Simulation summary

vdW-DF-cx gives Ag3SBr [R3] (remark: doubtful) a m_h* (harmonic average over directions) of 1.118 m_e.
PET-OMat-S+D3(BJ) (machine-learned potential) predicts that InBPSb [R3m] (on the lattice of InBPAs) has a c44 of 24.35 GPa, a Poisson's ratio from the Hill-averaged bulk and shear moduli of 0.346, an isotropic aggregate V_P of 5.357 km s⁻¹, a S-wave velocity of the polycrystalline material of 2.602 km s⁻¹ and a Debye temperature derived from elastic moduli of 324.8 K.
WC gives Ba2ZrRuO6 [Fm-3m] a magnetic moment per atom of 0.20 μB/atom.
DFT (PBE) gives FeNiB [Ima2] (+2.4% biaxial strain in the (001) plane) an average volume per atom of 9.3 Å^3/atom.
DFT (PBE) predicts that Ti3VSi2Ge2 [Pmmm] (+0.8% biaxial strain in the (001) plane) (remark: doubtful: the average over energy may be far from the value at the Fermi level itself, and can even change the other way) has a DOS within ~0.2 eV of E_F of 0.679 states/eV per atom.
DFT (PBE) predicts that infinite-layer SrFeO2 (spins ferromagnetic) has a formation energy per atom of -1.94 eV per atom.
PET-MAD-S 1.6+D3(BJ) (machine-learned potential) gives cubic perovskite PbTiO3 (at 8 GPa) an average volume per atom of 11.6 Å^3/atom. Measurements on PbTiO3 (P4mm) at ambient pressure find a volume of 12.67 Å³/atom (158 K, diffraction).
r2SCAN meta-GGA gives HgZn3Se4 [P3m1] a formation energy per atom of -0.67 eV per atom.
PET-OMat-S (machine-learned potential) gives WMo3Ru12 [Pmm2] (-1% uniaxial strain along [001]) an average volume per atom of 14.2 Å^3/atom.
rev-vdW-DF2 gives WMoTe4 [P-6m2] (remark: without LO-TO splitting) a maximum zone-center phonon frequency (no LO-TO splitting) of 283 cm⁻¹.
DFT (PBE) predicts that TiSnS4 [I-4m2] (remark: doubtful) has a one-third of the trace of the high-frequency dielectric tensor of 14.83 and an orientationally averaged refractive index in the long-wavelength limit of 3.851.
EAM (force field) gives CoAgCu6 [P4/mmm] a c44 of 46.67 GPa, a Poisson's ratio from the Hill-averaged bulk and shear moduli of 0.384, an isotropic aggregate V_P of 4.137 km s⁻¹, a S-wave velocity of the polycrystalline material of 1.797 km s⁻¹ and a Debye temperature derived from elastic moduli of 259.5 K.